Q: What does r²SCAN+rVV10 give for orthorhombic Ga2NP (Amm2)?
A: The volume per atom is 18.0 Å³ per atom.

Task: estimate the DFT (r2SCAN) result for orthorhombic NbTiSi4 (Pmma) ((001) biaxial strain, ε = -3%).
Answer: volume per atom 14.0 Å³ per atom

Task: estimate the DFT-PBEsol result for Li6S2HI (C2).
Answer: volume per atom 17.7 Å³ per atom

Q: What does DFT-PBE give for orthorhombic Hf2ScKSe6 (Amm2)?
A: The volume per atom is 28.7 Å³ per atom.

Task: estimate the DFT-PBE result for cubic Bi (bismuth) (Im-3m).
Answer: volume per atom 31.6 Å³ per atom
Experiment gives Bi (R-3m) a volume of 34.99 Å³/atom (4 K, diffraction).

Q: What does MACE-MPA-0 (machine-learned potential) give for 2H-copper gallium oxide (P6_3/mmc)?
A: The volume per atom is 11.5 Å³ per atom.
In the lab, CuGaO2 (R-3m) shows a volume of 11.32 Å³/atom (diffraction).

Task: estimate the GFN1-xTB (tight binding) result for tetragonal Ag3Br2I (I4/mmm).
Answer: volume per atom 26.5 Å³ per atom

Q: What does DFT-PBEsol give for rhombohedral Ru4Ge3Pb (R3)?
A: The volume per atom is 15.2 Å³ per atom.

Q: What does DFT-PBEsol give for rhombohedral ordered Hg0.8Zn0.2Se (R3m) ((0001) biaxial strain, ε = +0.5%)?
A: The volume per atom is 27.8 Å³ per atom.

Q: What does DFT (r2SCAN) give for hcp thallium (under an applied pressure of 3 GPa)?
A: The volume per atom is 28.0 Å³ per atom.
Experiment gives Tl (P63/mmc) at ambient pressure a volume of 28.04 Å³/atom (5 K, diffraction).

Q: What does DFT-PBEsol give for tetragonal Al8Co4Hf (I4/mmm) ((110) biaxial strain, ε = +4.5%)?
A: The volume per atom is 14.3 Å³ per atom.

Task: estimate the PBE+D3(BJ) result for orthorhombic Mo2WNbS8 (Imm2) ((010) biaxial strain, ε = +3%).
Answer: volume per atom 18.5 Å³ per atom

Q: What does PET-OMat-S (machine-learned potential) give for cubic TlAu2Y (Fm-3m) (under an applied pressure of 1.5 GPa)?
A: The volume per atom is 21.9 Å³ per atom.

Q: What does DFT-PBE give for cubic ordered CdS0.75Se0.25 (P-43m) (-1% uniaxial deformation along [110])?
A: The volume per atom is 26.9 Å³ per atom.

Task: estimate the MACE-MPA-0 (machine-learned potential) result for hexagonal Co6TiSi2Ge4 (P-6m2).
Answer: volume per atom 12.7 Å³ per atom

Q: What does PET-OMat-S (machine-learned potential) give for monoclinic sodium hexafluoroscandate ((001) biaxial strain, ε = +2%)?
A: The volume per atom is 14.0 Å³ per atom.
Experiment gives unstrained Na3ScF6 (P21/c) a volume of 13.20 Å³/atom (diffraction).

Task: estimate the MACE-MPA-0 (machine-learned potential) result for rhombohedral Zn5Hg2S6Se (R3m) ((0001) biaxial strain, ε = -0.75%).
Answer: volume per atom 22.2 Å³ per atom

Q: What does rev-vdW-DF2 give for cyclododecasulfur (sulfur)?
A: The volume per atom is 25.3 Å³ per atom.
In experiments on S (Pnnm), the volume is 26.05 Å³/atom (diffraction).

Task: estimate the MACE-MPA-0+D3(BJ) (machine-learned potential) result for HfTi3O8 (Cm) (-1% biaxial strain in the (100) plane).
Answer: volume per atom 12.6 Å³ per atom

Q: What does DFT-PBE give for hexagonal InAuO2 (P6_3/mmc)?
A: The volume per atom is 15.4 Å³ per atom.

Q: What does DFT-PBEsol give for orthorhombic VNbTi2Si4 (Pmmm) ((001) biaxial strain, ε = -3%)?
A: The volume per atom is 13.8 Å³ per atom.

Task: estimate the DFT-PBE result for tetragonal IrNa4O4 (I4/m) (-1.2% uniaxial deformation along [110]).
Answer: volume per atom 13.8 Å³ per atom

Q: What does DFT-PBEsol give for hcp Tc (P63/mmc) (+1.2% uniaxial strain along [1-100])?
A: The volume per atom is 14.0 Å³ per atom.
In experiments on unstrained Tc (P63/mmc), the volume is 14.30 Å³/atom (diffraction).

Task: estimate the MACE-MPA-0 (machine-learned potential) result for rhombohedral cadmium metastannate.
Answer: volume per atom 13.5 Å³ per atom